MACE-MPA-0 (machine-learned potential) gives HfZrNbN3 (I4mm, #107) (-1% (110) biaxial strain) a volume of 11.5 Å³/atom.

DFT-PBE gives Pt5ZnAs (P4/mmm) a volume of 16.1 Å³/atom.

DFT-PBEsol gives ScTaSbP (P-6m2, #187) ([1-100] axis strained uniaxially by -2.4%) a volume of 19.1 Å³/atom.

EAM (force field) predicts that WMo (P21/m) has a volume of 15.8 Å³/atom.

vdW-DF2 gives Li4SiGeO6 (Cm, #8) a volume of 11.0 Å³/atom.

PBE+U predicts that SrFeGe2O6 (C2/c, #15) has a volume of 13.3 Å³/atom.

MACE-MPA-0 (machine-learned potential) predicts that NbRuN2 (P-6, #174) has a volume of 11.0 Å³/atom.

DFT-PBE gives CoCuAl2 (P4/mmm) (at 2.5 GPa) a volume of 12.3 Å³/atom.

DFT-r2SCAN gives Mg4CBr4 (I4/mmm, #139) (under 1.5 GPa) a volume of 19.4 Å³/atom.

Experimentally, SnTe (Fm-3m) has a volume of 31.45 Å³/atom (diffraction). SCAN gives rock-salt stannous telluride a volume of 31.7 Å³/atom.

DFT-PBEsol predicts that TaNiSi2 (I4/mmm) has a volume of 13.3 Å³/atom.

rev-vdW-DF2 predicts that HfZrTa2Se8 (P2/m, #10) (+4.5% (001) biaxial strain) has a volume of 24.9 Å³/atom.

DFT-r2SCAN gives AuAg2Cd (Fm-3m, #225) a volume of 18.1 Å³/atom.

In experiments on LiTaO3 (R3c), the volume is 10.57 Å³/atom (293 K, diffraction). DFT-PBEsol gives LiTaO3 (P4/mbm) a volume of 11.3 Å³/atom.

MACE-MPA-0 (machine-learned potential) gives PdNi3Si2 (P-3m1, #164) (under 1.5 GPa) a volume of 11.7 Å³/atom.

PBEsol+U predicts that sulvanite-type copper vanadium selenide has a volume of 21.5 Å³/atom.

PET-MAD-S 1.6 (machine-learned potential) gives ZrWTe8 (P422, #89) a volume of 30.8 Å³/atom.

PET-MAD-S 1.6 (machine-learned potential) gives GeSc2Se2Te2 (Imm2) a volume of 26.6 Å³/atom.

DFT-PBE gives Sc4AlN5 (C2/m) (+3% biaxial strain in the (010) plane) a volume of 11.5 Å³/atom.

DFT-r2SCAN gives Nb3Ir3SnGeSi2 (Pm, #6) a volume of 17.3 Å³/atom.

MACE-MPA-0 (machine-learned potential) predicts that SbGaNP (Pm) (+0.75% uniaxial strain along [001]) has a volume of 19.0 Å³/atom.

DFT-r2SCAN predicts that CdZn9 (Amm2, #38) (under 2.5 GPa) has a volume of 14.6 Å³/atom.

In the lab, unstrained BaTiO3 (Amm2) shows a volume of 12.87 Å³/atom (diffraction). PET-OMAD-S (machine-learned potential) gives BaTiO3 (Amm2) (+2% biaxial strain in the (100) plane) a volume of 13.1 Å³/atom.

Measurements on LiNbO3 (R-3c) find a volume of 10.29 Å³/atom (diffraction). PET-OMAD-S (machine-learned potential) gives paraelectric LiNbO3 (R-3c) a volume of 10.6 Å³/atom.